Simulation summary

Crystal; Space group; Case; Method; Remark; V/N [Å3/atom]; experiment
Mo; -; under 1.5 GPa; DFT (PBE); -; 15.7; Mo (Im-3m) at ambient pressure: volume = 15.58 Å³/atom (diffraction)
TiCr3Al2C2; #156; +1.2% [11-20] uniaxial strain; DFT (PBEsol); -; 11.5; -
SnSiGe2; #156; (0001) plane strained biaxially by +3%; GFN1-xTB (tight binding); -; 26.7; -
Fe2PtNi; #47; (010) plane strained biaxially by -0.8%; EAM (force field); -; 11.8; -
RuB4; #58; -; revTPSS; -; 8.1; -
Mo3WSe8; Pmm2; -; DFT (LDA); -; 19.5; -
Zr2TiN3; Immm; -; SevenNet-l3i5 (machine-learned potential); -; 11.4; -
SnS2; #227; +0.8% [111] uniaxial strain; DFT (PBEsol); -; 23.3; -
Si3CSn2; #156; (0001) plane strained biaxially by +4.5%; DFT (r2SCAN); -; 22.5; -
TiTa3O8; #123; -; MACE-MPA-0 (machine-learned potential); -; 10.3; -
MgZn2O3; I-4m2; -2.4% biaxial strain in the (001) plane; vdW-DF-C09; -; 11.8; -
SrMn2As2; #164; (0001) plane strained biaxially by -2%; PET-OMat-S (machine-learned potential); not the ground state; 20.6; -
BaSrGa4Te8; #5; +0.75% [001] uniaxial strain; PET-OMat-S (machine-learned potential); -; 35.3; -
diamond cubic Si; Fd-3m; -; r²SCAN+SOC; -; 20.2; volume = 20.02 Å³/atom (diffraction)
In4GaAlN6; P3m1; +2% uniaxial strain along [11-20]; PET-OMat-S (machine-learned potential); -; 14.6; -
NbCoCu; #74; -; DFT (r2SCAN); doubtful: the cells may be in different spin or electronic states, so their differences needn't come from the stated change; 13.3; -
Ta11V2Fe6Co7; R-3m; -; DFT (PBE); -; 13.9; -
rocksalt LiCl; -; -; PET-MAD-S 1.6 (machine-learned potential); -; 16.8; volume = 17.00 Å³/atom (diffraction)
Hf2NbVN4; C2/m; +1.6% uniaxial strain along [010]; SevenNet-l3i5 (machine-learned potential); -; 10.9; -
Sn2MgO3; Cmm2; -; RPBE; doubtful: it relaxed to a cell whose proportions differ from the given one's by over 8%; 23.1; -
CrVO3; #161; (0001) plane strained biaxially by +0.5%; PET-OMat-S (machine-learned potential); -; 10.6; -
NbW3Se6Te2; #6; -; optB88-vdW; -; 23.3; -
zircon-type YVO4; -; +3% [110] uniaxial strain; MACE-MPA-0 (machine-learned potential); -; 14.0; unstrained YVO4 (I41/amd): volume = 13.28 Å³/atom (diffraction)
SiO2; #33; +0.8% [001] uniaxial strain; DFT (PBEsol); -; 15.2; unstrained SiO2 (P3121): volume = 12.56 Å³/atom (diffraction)
ScAl3O6; #8; (100) plane strained biaxially by +1%; DFT (PBE); -; 10.1; -
SnGeSSe; #156; -; revTPSS; -; 23.9; -
Cu2OSe; #187; under 6 GPa; PET-OMat-S (machine-learned potential); -; 14.8; -
spinel CdCr2O4; #227; -; MACE-MPA-0 (machine-learned potential); -; 11.9; volume = 11.34 Å³/atom (diffraction)
MoGa; #63; -; DFT (r2SCAN); -; 15.0; -
PbNbO3; #221; (001) plane strained biaxially by -3.6%; PET-OMAD-S (machine-learned potential); -; 12.6; -
RbAlO2; Fd-3m; -1.5% biaxial strain in the (110) plane; DFT (PBE); -; 16.4; unstrained RbAlO2 (Fd-3m): volume = 15.47 Å³/atom (diffraction)
Lu3CuS3Te2; #189; -; MACE-MPA-0 (machine-learned potential); -; 36.2; -